Computed values

1. Hf2WTiO8 (Pm), -0.8% biaxial strain in the (001) plane: DFT (PBEsol) lattice parameter a 4.732 Å, unit-cell edge length b 3.047 Å, c-axis length 9.610 Å, density ρ 8.588 g cm⁻³, mean distance to the closest neighbouring atom 1.990 Å, minimum first-shell distance around W 1.906 Å
2. rhombohedral MgSbSe<sub>3</sub> (R-3): PBE+D3(BJ) lattice parameter a 6.645 Å, c-axis length 20.21 Å, density ρ 4.937 g cm⁻³, mean distance to the closest neighbouring atom 2.563 Å
3. B1 HfN: DFT (PBE) lattice parameter a 4.549 Å, density ρ 13.59 g cm⁻³, mean distance to the closest neighbouring atom 2.274 Å, minimum Hf–neighbor distance d<sub>min</sub> 2.274 Å; vs expt.: a = 4.512 Å (cubic, 298 K, X-ray diffraction), density = 13.6 g/cm³ (NaCl type)
4. tetragonal intermetallic Dy<sub>2</sub>CoGa<sub>8</sub> (P4/mmm): DFT (PBE) lattice parameter a 4.239 Å, c-axis length 11.13 Å; vs expt.: a = 4.231, c = 11.027 Å (tetragonal Ho2CoGa8 type, powder XRD)
5. rhombohedral ordered Sc<sub>0.5</sub>Al<sub>0.5</sub>N (R3m): DFT (PBEsol) lattice parameter a 3.249 Å, c-axis length 16.18 Å, density ρ 3.366 g cm⁻³, mean distance to the closest neighbouring atom 1.948 Å, minimum first-shell distance around N 1.896 Å, distance from N to its farthest first-shell neighbor 2.123 Å
6. monoclinic sodium vanadium oxide NaVO<sub>2</sub> (C2/m), under biaxial strain of +0.5% in the (001) plane: DFT (PBEsol) lattice parameter a 5.100 Å, unit-cell edge length b 2.920 Å, c-axis length 5.686 Å, density ρ 4.362 g cm⁻³, mean distance to the closest neighbouring atom 2.091 Å, minimum first-shell distance around O 2.013 Å; vs expt.: NaVO2 (C2/m): a = 5.176, b = 3.008, c = 5.634 Å (powder, 91.5 K, diffraction, on the paper's own axes)
7. monoclinic hafnium tungsten oxide HfWO<sub>5</sub> (Pm), under biaxial strain of +3% in the (100) plane: DFT (PBE) lattice parameter a 3.877 Å, unit-cell edge length b 3.940 Å, c-axis length 6.861 Å, density ρ 7.190 g cm⁻³, mean distance to the closest neighbouring atom 1.925 Å, minimum first-shell distance around W 1.800 Å
8. tetragonal silver indium vanadium oxide AgInV<sub>2</sub>O<sub>6</sub> (P4/mmm): DFT (PBEsol) lattice parameter a 3.758 Å, c-axis length 7.554 Å, density ρ 6.547 g cm⁻³, mean distance to the closest neighbouring atom 2.027 Å
9. tetragonal AgBiGe<sub>2</sub>P<sub>4</sub> (I-4), under biaxial strain of +2% in the (001) plane: DFT (PBE) lattice parameter a 6.114 Å, c-axis length 10.32 Å, density ρ 5.043 g cm⁻³, mean distance to the closest neighbouring atom 2.448 Å, minimum first-shell distance around P 2.365 Å, distance from P to its farthest first-shell neighbor 2.823 Å
10. chromium bromide CrBr<sub>3</sub>, 2D sheet: DFT (PBE) lattice parameter a 6.436 Å, mean distance to the closest neighbouring atom 2.520 Å, thickness between the outermost atoms 2.879 Å, minimum first-shell distance around Cr 2.520 Å, distance from Cr to its farthest first-shell neighbor 2.520 Å
11. Li2TaSbO6 (R3), +1% biaxial strain in the (0001) plane: DFT-LDA lattice parameter a 5.134 Å, c-axis length 13.52 Å, density ρ 6.661 g cm⁻³, mean distance to the closest neighbouring atom 1.960 Å, minimum first-shell distance around Sb 1.961 Å, distance from Sb to its farthest first-shell neighbor 2.001 Å
12. CoAuSe4 (P21/c), -1% biaxial strain in the (001) plane: DFT (PBE) lattice parameter a 6.442 Å, unit-cell edge length b 5.954 Å, c-axis length 6.095 Å, density ρ 8.133 g cm⁻³, mean distance to the closest neighbouring atom 2.443 Å, minimum first-shell distance around Au 2.611 Å